| Formula | Symmetry | Method | Result | expt. |
|---|---|---|---|---|
| ZnSiBi2 | P4/mmm | MACE-MPA-0 (machine-learned potential) | modulus of rigidity (Hill average) 6.55 GPa; aggregate Young's modulus Y (VRH) 18.84 GPa; C$_{11}$ 54.25 GPa; C$_{12}$ 47.61 GPa; C$_{13}$ 47.00 GPa; C$_{33}$ 61.90 GPa | - |
| tetragonal NNb | I4$_1$md | DFT-PBEsol | modulus of rigidity (Hill average) 249.8 GPa; aggregate Young's modulus Y (VRH) 601.5 GPa; C$_{11}$ 734.1 GPa; C$_{12}$ 156.6 GPa; C$_{13}$ 154.8 GPa | NNb (hexagonal epsilon-NNb, P63/mmc): shear modulus = 200.5 GPa (ceramic, 300 K, ultrasonic interferometry); NNb (ε, hexagonal, P63/mmc): Young's modulus = 480 GPa |
| PbSnS2 | P4/mmm | PET-OMat-S (machine-learned potential) | modulus of rigidity (Hill average) 26.23 GPa; aggregate Young's modulus Y (VRH) 68.01 GPa; C$_{11}$ 88.90 GPa; C$_{12}$ 58.97 GPa; C$_{13}$ 18.70 GPa; C$_{33}$ 130.2 GPa | - |
| tetragonal Ba$_2$GeMoO$_6$ | P4/mmm | MACE-MPA-0 (machine-learned potential) | modulus of rigidity (Hill average) 73.78 GPa; aggregate Young's modulus Y (VRH) 187.3 GPa; C$_{11}$ 205.5 GPa; C$_{12}$ 94.17 GPa; C$_{13}$ 94.59 GPa; C$_{33}$ 241.5 GPa | - |
| monoclinic CoPd$_3$Si$_4$ | Pm | MACE-MPA-0 (machine-learned potential) | modulus of rigidity (Hill average) 64.90 GPa; aggregate Young's modulus Y (VRH) 171.0 GPa; Poisson's ratio from the Hill-averaged bulk and shear moduli 0.317; longitudinal wave speed c$_L$ in a polycrystal 5.765 km s⁻¹; shear sound speed (polycrystalline) 2.982 km s⁻¹; Debye characteristic temperature from elastic data 412.9 K | - |
| monoclinic Cd$_4$ClISb$_6$ | C2 | PET-OMat-S (machine-learned potential) | modulus of rigidity (Hill average) 11.33 GPa; aggregate Young's modulus Y (VRH) 28.76 GPa; Poisson's ratio from the Hill-averaged bulk and shear moduli 0.270; longitudinal wave speed c$_L$ in a polycrystal 2.586 km s⁻¹; shear sound speed (polycrystalline) 1.452 km s⁻¹; Debye characteristic temperature from elastic data 147.7 K | - |
| hexagonal Co$_6$TaW | P$\bar{6}$m2 | PET-OMat-S (machine-learned potential) | modulus of rigidity (Hill average) 124.1 GPa; aggregate Young's modulus Y (VRH) 318.1 GPa; C$_{11}$ 423.4 GPa; C$_{12}$ 173.5 GPa; C$_{13}$ 135.8 GPa; C$_{33}$ 446.3 GPa | - |
| monoclinic CdCoO$_4$Pt$_2$ | P2/m | MACE-MPA-0 (machine-learned potential) | modulus of rigidity (Hill average) 53.51 GPa; aggregate Young's modulus Y (VRH) 141.1 GPa | - |